| compound | space group | experimental value | theory | mean atomic volume [Å³ per atom] |
|---|---|---|---|---|
| orthorhombic CuLuSrSe3 | Cmcm | - | r²SCAN | 23.8 |
| AgF2 | C2/m | AgF2 (Pbca): volume = 13.80 Å³/atom (diffraction) | r2SCAN+rVV10 | 13.2 |
| rhombohedral FeGaO3 (gallium iron oxide) | R3m | - | r2SCAN+U | 10.5 |
| trigonal Bi2BaSb | P3121 | - | optB86b-vdW | 32.4 |
| hexagonal Be2Re2C3 | P63/mmc | - | r²SCAN | 8.6 |
| trigonal In3ScY2 | P-3m1 | - | GGA-PBE | 25.4 |
| TcAl2 | P6422 | - | r²SCAN | 14.2 |
| triclinic NaCo2Se2O10H2 | P-1 | - | r2SCAN+U | 11.2 |